CrLiPBr (P3m1, No. 156), +4.5% biaxial strain in the (0001) plane by DFT (PBE) -> maximum spin magnetic moment on a single atom 2.823 μ_B
Zn4CoO5 (P3m1, No. 156) by PBE+U -> volume 12.4 A^3/atom
Zn2MgO3 (P3m1, No. 156) by DFT-LDA -> formation energy from the elements -2.00 eV/atom
ZnO (P42/mnm), -2.25% uniaxial strain along [100] by DFT (PBEsol) -> volume 12.3 A^3/atom [experiment: unstrained ZnO (P63mc): volume = 11.90 Å³/atom (293 K, diffraction)]
PdNd2O4 (I4/mmm, No. 139) by r2SCAN+rVV10 -> average DOS within approximately ±0.2 eV of the Fermi level 2.390 states/eV per atom, maximum spin magnetic moment on a single atom 0.028 μ_B
Pt2SnS6 (P-31m, No. 162), +2% biaxial strain in the (0001) plane by SevenNet-l3i5+D3(BJ) (machine-learned potential) -> strain-induced change in total energy 6.708 meV/atom, mean biaxial stress (tension positive) 2.692 GPa
TiSi3C4 (P3m1, No. 156), at 3 GPa by GFN1-xTB (tight binding) -> theoretical Eg 0.29 eV
Al2Co2Ni (P3m1, No. 156) by DFT-LDA -> volume 12.2 A^3/atom
Zr2HfBa3O9 (P4/mmm, No. 123) by DFT (PBEsol) -> volume 14.5 A^3/atom
GaSc2Y3N6 (P3m1, No. 156), +0.8% biaxial strain in the (11-20) plane by MACE-MPA-0 (machine-learned potential) -> volume 13.0 A^3/atom
ordered GeS0.25Se0.75 (Pm, No. 6), -1% biaxial strain in the (001) plane by rev-vdW-DF2 -> electron effective mass 0.24 mₑ
Hg2AsCl (P3m1, No. 156) by PET-MAD-S 1.6 (machine-learned potential) -> formation energy from the elements -0.23 eV/atom
willemite-II Si3N4, +1% uniaxial strain along [111] by DFT (PBEsol) -> strain-induced change in total energy 1.471 meV/atom, uniaxial normal stress (compression negative) 4.868 GPa
Ga3PAsSb (Cm, No. 8) by GW (G0W0@PBE) -> theoretical Eg 0.93 eV
ordered Ba0.5Sr0.5Hf0.5Zr0.5O3 (P2/m, No. 10), at 8 GPa by SCAN -> direction-averaged hole mass mh (harmonic mean) 1.216 mₑ
TaSnS4 (P-6m2) by LAK -> average DOS within approximately ±0.2 eV of the Fermi level 0.404 states/eV per atom
ordered Ta0.5Nb0.5C (P-6m2, No. 187), on the lattice of TaNbN2 by DFT (PBEsol) (remark: without LO-TO splitting) -> highest Γ-point phonon frequency 744 1/cm
ordered InP0.5As0.5 (P-4m2, No. 115) by PET-OMAD-S (machine-learned potential) -> volume 26.8 A^3/atom
PtFe (R-3m) by DFT (PBEsol) -> formation energy from the elements -0.09 eV/atom [experiment: PtFe (P4/mmm): formation enthalpy = -46 kJ/mol (high-temperature direct synthesis calorimetry)]
RhCuAl4 (P4/mmm) by DFT (PBEsol) -> D_calc 4.644 g/cm3, mean nearest-neighbor separation 2.521 Å, unit-cell parameter a 4.246 Å, unit-cell parameter c 5.441 Å, mean distance between the rhodium site and the 10 closest atoms 2.561 Å
ordered Ga0.5Al0.5P (P3m1, No. 156), +1.2% biaxial strain in the (11-20) plane by DFT (PBE) -> out-of-plane strain normal to (11-20) -0.648 %
Al2TiBi3O9 (P4/mmm, No. 123), at 8 GPa by DFT (r2SCAN) -> average DOS within approximately ±0.4 eV of the Fermi level 0.182 states/eV per atom
BVC2 (P3m1, No. 156) by PET-OMat-S (machine-learned potential) -> formation energy from the elements 0.43 eV/atom
Al6C5 (C2/m) by PBEsol+SOC (remark: doubtful: it includes the strain energy of another functional's geometry) -> formation energy from the elements 0.25 eV/atom
TaWTe8 (P422), -0.5% uniaxial strain along [001] by DFT (r2SCAN) -> volume 29.9 A^3/atom
V2TlNaO6 (C2/c, No. 15) by DFT (r2SCAN) -> magnetic moment per atom 0.00 μB/atom
TiSTe, sheet by DFT (r2SCAN) -> unit-cell parameter a 3.611 Å, mean nearest-neighbor separation 2.536 Å, height difference Δz between the highest and lowest atoms 3.064 Å, d_min(S–first shell) 2.404 Å, longest S–neighbour distance in the first coordination sphere 2.404 Å
1T-SnSe2 by rev-vdW-DF2 (remark: without LO-TO splitting) -> highest Γ-point phonon frequency 234 1/cm
ordered Fe3Sn0.5Si1.5Pb (P3m1, No. 156), on the lattice of Fe6SnGe2Si3 by r2SCAN+rVV10 -> magnetic moment per atom 0.87 μB/atom
TaAlCa2O6 (I4/m, No. 87) by DFT-LDA -> volume 10.8 A^3/atom
Ti2ZrMoC4 (C2/m) by MACE-MPA-0 (machine-learned potential) -> lowest Γ-point phonon frequency excluding acoustic modes (imaginary reported as negative) 87.44 1/cm
Au2SnTe3 (Imm2) by DFT (PBEsol) -> average DOS within approximately ±0.2 eV of the Fermi level 0.249 states/eV per atom